With DFT-PBEsol, we obtain for Ge₂SiN₄ (Pm) a volume of 11.7 Å³/atom.
With LDA (VWN), we obtain for the (100) facet of LiAg₃Cl₄ (C2/m) (12.8-Å-thick slab) (remark: doubtful: it includes the strain energy of another functional's geometry) a surface energy per unit area of 0.26 J/m2.
With LAK, we obtain for a zinc-for-nickel substitution (site 2 of 2) in CoNi₃Si₈ (Pmmm) (sublattice concentration 1/6) an electronic density of states near the Fermi level (within about 0.4 eV) of 0.276 states/eV per atom.
With SevenNet-l3i5 (machine-learned potential), we obtain for the (100) facet of Pd₂GeSi (Pmn2₁) (7.0-Å-thick slab) a surface energy per unit area of 0.94 J/m2.
Calculations on scheelite-type BaWO₄ with DFT-PBE yield an a-axis length of 5.713 Å and a c of 12.94 Å. As measured, it has a = 5.61, c = 12.71 Å.
With HSE06@PBE, we obtain for the (11-20) facet of HfSiC₂ (R3m) (8.2-Å-thick slab) a computed smallest valence-to-conduction band gap at the same k-point of 1.599 eV.
Calculations on a lead-for-gallium substitution in InGaZnO₄ (R3m) (sublattice concentration 1/4) with DFT-PBE yield a computed max. energy gap near E_F of 0.525 eV and a computed HOMO-LUMO energy gap ΔE_HL of 0.000 eV. Experimentally, undoped InGaZnO4 (phase not stated) has a band gap of 3.4 eV.
Calculations on Ag₃InS₂ (Ibam) with DFT-PBEsol yield a formation enthalpy of 0.00 eV per atom.
Calculations on the (11-20) facet of PbCdSTe (R3m) (8.5-Å-thick slab) with DFT-PBEsol yield an electron affinity of 3.57 eV.
With PBE+D3(BJ), we obtain for Co substituting for In in InGaSe2 (R3m) (1 in 7) a largest on-site spin moment of 1.690 μ_B.
Calculations on a bromine-for-selenium substitution (next to 3 W) in TaWS₂Se₂ (P3m1) (sublattice concentration 1/8) with r2SCAN+rVV10 (remark: doubtful: the cells may differ in a second way, such as a distortion that only some of them made, so their differences needn't come from the stated change) yield an electronic density of states near the Fermi level (within about 0.4 eV) of 0.383 states/eV per atom.
With MS2, we obtain for the (110) facet of zincblende SnGe (H-passivated thin film, t = 10.8 Å) an electron affinity of 3.85 eV.
With DFT-PBE, we obtain for the (110) facet of CsCl-type CsI (6.6-Å-thick slab) an ionization potential (IP) of 5.02 eV. Experiment gives CsI (Pm-3m) an ionisation energy of 6.4 eV (photoemission threshold).
With DFT-r2SCAN, we obtain for the (11-20) surface of Al2PAs (R3m) (7.9 Å film) an electron affinity of 4.29 eV.
Calculations on PtPdTe₂Se₂ (Pm) with optB88-vdW yield a volume of 23.7 Å³/atom.
With AM05, we obtain for neutral interstitial cadmium in CdBiO₂Br (P2₁/m) (30-atom supercell, referenced to the pure elements) (remark: doubtful: it includes the strain energy of another functional's geometry) an E_f of 2.06 eV.
Calculations on a germanium-for-silicon substitution in fluorite-type CoSi₂ (Fm-3m) (x_Ge = 12.5%) with DFT-PBEsol yield an a-axis length of 5.341 Å, a ⟨d_NN⟩ (dopant site, 4-fold coordination) of 2.343 Å and a ΔV_atom/V_atom of 1.779 %.
Calculations on PdTeSe (P3m1) with r2SCAN+rVV10 (remark: doubtful: it includes the strain energy of another functional's geometry) yield a formation enthalpy of -0.34 eV per atom.
With PBEsol+D3(BJ), we obtain for a sheet of Cd2HgCl6 (C2/m) (2 layers) an ionization potential (IP) of 7.68 eV.
With DFT-PBEsol, we obtain for a neutral tellurium-on-sulfur antisite in Cd₃SSeTe (P3m1) (24-atom supercell, referenced to the pure elements) an E_f of 0.28 eV.
With DFT-r2SCAN, we obtain for the (101) facet of defect stannite ZnGa₂S₄ (18.6-Å-thick slab) (remark: doubtful: it includes the strain energy of another functional's geometry) a surface energy per unit area of 0.63 J/m2.
Calculations on the (010) facet of VWSi₄ (Cmmm) (3.9-Å-thick slab) with DFT-PBEsol yield a workfunction of 4.41 eV.
With MACE-MPA-0 (machine-learned potential), we obtain for the (100) facet of TiSiO₄ (Cmmm) (12.6-Å-thick slab) a surface energy per unit area of 0.56 J/m2.
With DFT-PBEsol, we obtain for Fe substituting for Mn in SrMnCoAs2 (I-4m2) (1 in 5) (remark: doubtful) an electronic density of states near the Fermi level (within about 0.4 eV) of 0.698 states/eV per atom, a spin polarization near E_F of -16.53 %, a net magnetic moment of the simulation cell (spin only) of 3.022 μ_B and a largest on-site spin moment of 1.371 μ_B.